Simulation summary

PET-OMAD-S (machine-learned potential) run on Cd₄SeTe₃ [Pm], -1% biaxial strain in the (001) plane finished: strain energy = 1.191 meV/atom, average in-plane stress (tensile positive) = -0.590 GPa
r²SCAN run on RuPt2AuAl2 [P-4m2], on the lattice of RuPt2CuAl2 finished: D(E) averaged from about 0.2 eV below to about 0.2 eV above EF = 0.549 states/eV per atom, direction-averaged Drude plasma frequency = 3.362 eV, intraband plasma energy for polarisation parallel to the basal plane = 3.844 eV, ωp ∥ c = 2.090 eV, (ρλ)_avg over directions = 19.59 10⁻¹⁶ Ω m², (ρλ)_ab = 15.14 10⁻¹⁶ Ω m²
r2SCAN+SOC run on IrAl5 [Pmmm] finished: mean atomic volume = 15 Å³/atom
r²SCAN run on delafossite copper indium oxide, +2.4% shear strain between [11-20] and [1-100] finished: min. optical phonon freq. at Γ (imag. as negative) = 127.2 cm^-1
PBE0 run on Pb₃Zn₂Se₂Te₃ [R3m], on the lattice of Hg3Zn2Se2Te3 finished: calculated minimum direct band gap = 1.687 eV
evGW0@r2SCAN run on wurtzite zinc telluride, +1.12% shear strain between [0001] and [1-100] finished: calculated minimum direct band gap = 2.602 eV; vs expt.: ZnTe (P63mc): band gap 2.3 eV (nanostructure, micro-photoluminescence of single nanowires at room temperature)
MACE-MPA-0 (machine-learned potential) run on In₃GaB₂As₆ [P3m1] finished: ΔEf = 0.1 eV atom⁻¹
r²SCAN run on Ni₂In [Fd3̄m], on the lattice of Cu2In finished: calculated electronic band gap = 0.0 eV
BEEF-vdW run on RbAuSe [Cmcm] finished: mean atomic volume = 36 Å³/atom; vs expt.: volume 31.76 Å³/atom (diffraction)
HSE run on AuCu₂SbS₄ [I4̄2m], +1% uniaxial strain along [001] (remark: doubtful) finished: calculated electronic band gap = 0.5 eV
SevenNet-0 (machine-learned potential) run on KAlC₂O₆ [R3̄] (remark: without LO-TO splitting) finished: highest phonon wavenumber at q = 0 (without LO–TO splitting) = 1397 cm^-1
N12-SX run on GeSe [Cmc21], on the lattice of SiSe finished: calculated minimum direct band gap = 1.453 eV; vs expt.: unstrained GeSe (orthorhombic layered, Pnma): smallest direct gap 1.21 eV (300 K, photoreflectance)
HSE run on SrPb₅Te₆ [C2/m] finished: average distance from the Pb site to its 6 nearest neighbors = 3.270 angstrom
r²SCAN run on MgPbSn₄S₆ [P2/m] finished: θD from the mean sound velocity = 279.5 K
CAM-B3LYP run on La₂Zr₂O₅Te₂ [I4/mmm], at 9 GPa finished: calculated electronic band gap = 4.1 eV
HSEsol+SOC run on TiTe [P-6m2] finished: D(E) averaged from about 0.2 eV below to about 0.2 eV above EF = 0.188 states/eV per atom, Fermi-surface average of vF = 2.287 10⁵ m/s
SG4 run on AgSb3 [P4/mmm], on the lattice of AgIn3 finished: D(E) averaged from about 0.2 eV below to about 0.2 eV above EF = 0.523 states/eV per atom, Fermi-surface average of vF = 8.743 10⁵ m/s
r2SCAN+D3(BJ) run on CuC2N2S2 [P-1] (remark: not the ground state) finished: mean atomic volume = 17 Å³/atom; vs expt.: volume 17.25 Å³/atom (300 K, diffraction)
rVV10 run on Sc₂TiSiC [P4/mmm], on the lattice of Sc2TiGaC finished: D(E) averaged from about 0.2 eV below to about 0.2 eV above EF = 0.710 states/eV per atom
HSE run on BeHgS₂ [P4̄m2] (remark: doubtful: it includes the strain energy of another functional's geometry) finished: ΔEf = -0.6 eV atom⁻¹
RPA@r2SCAN run on AlB2-type YB2 [P6/mmm] finished: ΔEf = -0.7 eV atom⁻¹
PET-MAD-S 1.6 (machine-learned potential) run on In₂AlGaS₄ [I4̄2m], on the lattice of In2AlGaSe4 (remark: without LO-TO splitting) finished: highest phonon wavenumber at q = 0 (without LO–TO splitting) = 451 cm^-1
DFT-LDA run on Ga₃N₂P [I4̄m2] finished: ΔEf = -0.5 eV atom⁻¹
HSE run on W₂RuPt [Cmmm] finished: mean atomic volume = 15 Å³/atom